cubic Dy2O3 by LAK -> enthalpy of formation -3.9 eV atom⁻¹ [lab value: formation enthalpy = -1863.1 kJ/mol (298 K)]
cyanospinel K2Cd(CN)4 by PBEsol -> enthalpy of formation 0.0 eV atom⁻¹
Ba2CoWO6 (Fm-3m) by r2SCAN+U -> V/N 13 Å³ per atom [lab value: volume = 13.33 Å³/atom (diffraction)]
orthorhombic cesium copper niobium selenide (Cs2CuNbSe4) (No. 70) by HSE06 -> calculated minimum direct energy gap 2.91 eV
B2 LaMg (Pm-3m) by vdW-DF-cx -> V/N 30 Å³ per atom [lab value: volume = 31.17 Å³/atom (diffraction)]
orthorhombic Hf-Au compound HfAu3 (No. 59) by PBEsol -> V/N 18 Å³ per atom
rock-salt ScN (No. 225), at the r²SCAN equilibrium geometry by AFQMC -> atomisation energy per atom 6.41 eV atom⁻¹ [lab value: cohesive energy = 6.7 eV per atom (rock-salt)]
orthorhombic rhodium silicide (Rh2Si) (No. 62) by BLYP -> m_spin(Rh) 0.00 μB
B4C (Cm) by revPBE -> static relative permittivity 8 [lab value: B4C (rhombohedral, R-3m): static permittivity = 10]
rock-salt HfC (Fm-3m) by optB88-vdW -> G (polycrystalline average) 184 GPa, tensile modulus (isotropic) 442 GPa, isotropic Poisson's ratio 0.198, c11 519 GPa, c12 106 GPa, c13 106 GPa [lab value: shear modulus = 193 GPa (B1 NaCl), Young's modulus = 424.4 GPa (298 K, density 11.94 g/cm3), Poisson's ratio = 0.17 (rock salt), C11 = 500 GPa, C12 = 114 GPa (B1 NaCl, 298 K)]
orthorhombic cesium thulium zinc telluride (CsTmZnTe3) (No. 63) by r2SCAN+rVV10 -> a-axis length 4.346 Å, length of lattice vector b 16.742 Å, c-axis lattice parameter 11.509 Å [lab value: a = 4.347, b = 16.712, c = 11.516 Å (153 K, diffraction, on the paper's own axes)]
CuAl2-type Zr2Ni by revPBE+D3 -> P-wave velocity 4.66 km s⁻¹, transverse sound velocity v_t 1.87 km s⁻¹, Debye temperature θ_D 239 K [lab value: longitudinal speed of sound = 4.3 km/s (tetragonal CuAl2-type, 300 K, ultrasonic sound velocity), transverse speed of sound = 1.801 km/s (tetragonal CuAl2-type, 300 K, ultrasonic sound velocity), Debye temperature = 221 K (calorimetric, ac calorimetry)]
monoclinic barium gallium selenide (Ba2GaSe4) (No. 14), r2SCAN+rVV10 optimized structure by r2SCAN+rVV10 with independent particles and HSE06's gap, where absorption reaches 1 per μm -> calculated optical band gap energy 1.96 eV [lab value: band gap = 1.63 eV (UV/vis/NIR diffuse reflectance)]
β-pyrochlore CsOs2O6 by rev-vdW-DF2 -> enthalpy of formation -1.4 eV atom⁻¹
Rh (Fm-3m) by LDA -> c33 500 GPa, c44 220 GPa, c66 220 GPa [lab value: C44 = 184 GPa (fcc, 300 K)]
rhombohedral NiCO3 (No. 167) by B3LYP -> m_spin(Ni) 1.72 μB [lab value: ordered moment = 1.9 μB (for Ni, at 4.5 K, by neutron diffraction, on a powder)]